First-principles data

Task: estimate the HSEsol result for MoMnFeAl intermetallic (space group P4mm, tetragonal).
Answer: elastic Debye temperature 648.7 K

In experiments on LaTaO4 (monoclinic P21/c), the electronic permittivity is 4.63 (ceramic, 300 K, infrared reflectivity fit).
Q: What does r2SCAN give for orthorhombic lanthanum tantalate?
A: The lowest optical phonon at the zone centre (negative if imaginary) is 54.45 cm⁻¹, the mean electronic relative permittivity is 4.692 and the long-wavelength refractive index (mean over directions) is 2.166.

Q: What does r2SCAN give for Ca2CN2F2 (space group P-3m1, trigonal) (remark: doubtful)?
A: The hole mass (harmonic mean over directions) is 4.175 m_e.

Q: What does PBEsol give for calcium magnesium antimonide (CaMgSb) (space group I4/mmm, tetragonal) (remark: without LO-TO splitting)?
A: The highest zone-center phonon is 245 cm⁻¹.

Q: What does DD-r2SCANH give for ordered ZnS0.25Se0.75 (space group I-42m, tetragonal)?
A: The calculated band gap is 3.03 eV.

Q: What does r2SCAN give for lanthanum palladium manganese germanide (LaPdMnGe2) (space group I-4m2, tetragonal) (at p = 20 GPa) (remark: doubtful)?
A: The volume is 16.9 Å³ per atom.

Task: estimate the DD-r2SCANH result for YPbO2Cl (space group I4mm, tetragonal) (same cell size and shape as LaPbO2Cl).
Answer: calculated smallest direct gap 5.011 eV

Task: estimate the r2SCAN result for tantalum nickel silicide (TaNiSi) (space group F-43m, cubic) ((001)-plane biaxial strain: +1%).
Answer: lowest optical phonon at the zone centre (negative if imaginary) 230.1 cm⁻¹

In the lab, unstrained ZnTe (F-43m) shows a static permittivity of 10.1 (300 K).
Q: What does PBEsol give for zinc-blende ZnTe (-0.8% uniaxial strain parallel to [111]) (remark: doubtful)?
A: The static dielectric constant is 11.4.

Task: estimate the r2SCAN result for ordered In0.75Ga0.25As0.25Sb0.75 (space group R3m, rhombohedral).
Answer: formation energy -0.25 eV per atom

Task: estimate the LDA result for barium zinc bismuth fluoride (BaZnBiF) (space group P4/nmm, tetragonal).
Answer: calculated band gap 0.00 eV

Task: estimate the HSE06 result for NbRuCu2 (space group P4/mmm).
Answer: density of states within about 0.2 eV of the Fermi level 0.551 states/eV per atom and mean Fermi velocity 4.326 10⁵ m/s